Experimentally, ZrO2 (P42/nmc) has a volume of 11.16 Å³/atom (diffraction). ZrO2 [P42/nmc] was studied in r2SCAN, where its average volume per atom equals 11 Å^3/atom. Within r2SCAN+U, double perovskite Ba2MnWO6 [Fm-3m] is found to have an average volume per atom of 14 Å^3/atom. Within r2SCAN, a random alloy of Sc0.754Y0.246N [Fm-3m] is found to have an average volume per atom of 12 Å^3/atom. Within r2SCAN, Sc2Co12P7 [P-6] is found to have an average volume per atom of 11 Å^3/atom. Within r2SCAN, HfN5Y4 [I4, tetragonal] is found to have an average volume per atom of 14 Å^3/atom. Within r2SCAN+rVV10, Ag2CdSnSe3S [Cm] is found to have an average volume per atom of 27 Å^3/atom. Within r2SCAN+rVV10, CCoLa2 [Immm, orthorhombic] is found to have an average volume per atom of 24 Å^3/atom. Within r2SCAN, a random alloy of Si0.967Nb0.033C [F-43m] is found to have an average volume per atom of 10 Å^3/atom.